SnGe2O6 in C2, +1% biaxial strain in the (010) plane by DFT-PBEsol -> cell parameter a 9.187 Å, b-axis length 4.904 Å, c-axis length 5.938 Å, volumetric mass density 4.468 g/cm3, mean distance to the closest neighbouring atom 1.789 Å, distance from O to its farthest first-shell neighbor 1.952 Å
PbSiGe2 in Cm, P1 ordered phase, 50% dissimilar pairs by DFT-PBEsol -> density of states within about 0.4 eV of the Fermi energy 0.159 states/eV per atom
WReS4 in P-3m1 by DFT (LDA) (remark: doubtful) -> density of states within about 0.4 eV of the Fermi energy 0.444 states/eV per atom
PtZrS4, atomically thin sheet by HSE06@PBE -> VBM depth below vacuum 6.53 eV
MoRe in R-3m by DFT-PBE -> heat of formation 0.21 eV/atom
ordered LiTa0.5Nb0.5O3 in R-3, at 6 GPa by DFT-PBEsol -> volume change -3.699 %
SnSiO4 in Pc, +3% biaxial strain in the (001) plane by DFT-PBEsol -> m_e* 0.60 m₀
β-silicon nitride, under uniaxial strain of +2.4% in the [1-100] direction by DFT-PBEsol (remark: doubtful) -> m_e* 0.50 m₀; vs expt.: Si3N4 (amorphous): electron mass 0.5 m_e (film, approximate value)
Pu2C3-type yttrium sesquicarbide by DFT-r2SCAN -> cell parameter a 8.243 Å, volumetric mass density 5.071 g/cm3, mean distance to the closest neighbouring atom 1.803 Å, minimum distance from C to its nearest neighbors 1.332 Å, distance from C to its farthest first-shell neighbor 1.332 Å; vs expt.: a = 8.227 Å (body-centred cubic), density 5.09 g/cm³ (Pu2C3 type, X-ray density; prepared at 70 kbar, 1300 C, X-ray diffraction)
AlMn in Pm-3m by DFT (LDA) -> magnetic moment 0.88 μB per atom
Ge3Hf3N8 in P-6, -3% (0001) biaxial strain by DFT-PBEsol -> directional harmonic mean hole mass ⟨1/m_h*⟩⁻¹ 1.415 m₀
alpha-Sr2CrO4 by DFT-r2SCAN -> magnetic moment 0.29 μB per atom
fcc copper, under uniaxial strain of +1% in the [111] direction by DFT-PBEsol -> cell parameter a 3.568 Å, volumetric mass density 9.291 g/cm3, mean distance to the closest neighbouring atom 2.513 Å, minimum distance from Cu to its nearest neighbors 2.513 Å, distance from Cu to its farthest first-shell neighbor 2.534 Å, mean transverse strain ε_trans -0.249 %; vs expt.: unstrained Cu (cubic, Fm-3m): density 8.96 g/cm³ (298 K); unstrained Cu (fcc, Fm-3m): a = 3.615 Å (precise measurement)
CuCd4As3 in P-6m2, at 1 GPa by DFT-PBEsol -> density of states within about 0.2 eV of the Fermi energy 0.332 states/eV per atom
FeSi-type cobalt monosilicide by DFT-PBE -> lowest optical-branch frequency at the BZ center (negative for an imaginary mode) 188.1 1/cm
Pt2MnGa in Fm-3m by DFT-PBEsol -> density of states within about 0.2 eV of the Fermi energy 0.516 states/eV per atom, average Fermi velocity 6.057 10⁵ m/s, spin polarisation near the Fermi level -18.03 %, maximum site-projected spin moment 3.651 μ_B
LaTaO4 (lanthanum tantalate) in P-4m2 by SevenNet-l3i5+D3(BJ) (machine-learned potential) (remark: doubtful) -> V/N 11.3 Å^3/atom; vs expt.: LaTaO4 (Cmc21): volume 13.63 Å³/atom (diffraction)
ordered Mg0.25Cd0.5Zn0.25S in P3m1, under uniaxial strain of -1% in the [1-100] direction by DFT-r2SCAN -> mean transverse strain ε_trans 0.346 %
CaPbTi2O6 in P4/mmm by DFT-PBEsol -> cell parameter a 5.498 Å, c-axis length 3.885 Å, volumetric mass density 6.207 g/cm3, mean distance to the closest neighbouring atom 2.102 Å, minimum distance from Ca to its nearest neighbors 2.719 Å, distance from Ca to its farthest first-shell neighbor 2.749 Å
PbAl2TiO6 in I-42m by PBEsol+U -> V/N 10.1 Å^3/atom
Cu2Pt in R32 by DFT-PBEsol -> volumetric mass density 13.80 g/cm3, mean distance to the closest neighbouring atom 2.618 Å, cell parameter a 4.581 Å, c-axis length 12.79 Å, mean distance between the copper site and the 12 closest atoms 2.634 Å
V3Al2N in P4_132, +1% (001) biaxial strain by DFT-PBEsol -> V/N 11.9 Å^3/atom
SnPbSi in C2/m by DFT (LDA) (remark: without LO-TO splitting) -> top zone-centre optical mode 455 1/cm
RuIrPtNi in Pmmm by rSCAN -> density of states within about 0.2 eV of the Fermi energy 1.472 states/eV per atom, average Fermi velocity 3.218 10⁵ m/s
rutile germanium dioxide in P4_2/mnm by GW (G0W0@PBE) -> calculated band gap 3.33 eV; vs expt.: band gap 4.68 eV (rutile, 10 K, optical absorption)
ordered Mg0.5Zn0.5Se in R3m, -0.75% (0001) biaxial strain by HSE06@PBE -> calculated minimum direct energy gap 2.798 eV
ordered Mg0.4Zn0.6S0.6Se0.4 in R3m by PET-MAD-S 1.6 (machine-learned potential) -> lowest optical-branch frequency at the BZ center (negative for an imaginary mode) 36.80 1/cm
MnPtP in F-43m by DFT-r2SCAN -> magnetic moment 1.35 μB per atom
LaY2LuO6 in Cm, (100) plane strained biaxially by +1.5%, remaining dimensions unchanged by DFT-PBE -> strain energy 6.254 meV per atom, half-trace of the in-plane stress tensor (compression negative) 4.733 GPa
ordered Sc0.25In0.75N in Pm-3m by PBE0 (remark: doubtful: the step to a band edge, which was taken from another method's bands, may not hold here) -> calculated minimum direct energy gap 2.258 eV
ordered Sn0.5Si1.5Ge3Pb in P31m, -2.4% (0001) biaxial strain by DFT (LDA) -> half-trace of the in-plane stress tensor (compression negative) -3.639 GPa
SnHg3Se2Te2 in C2/m by DFT-PBE -> heat of formation -0.15 eV/atom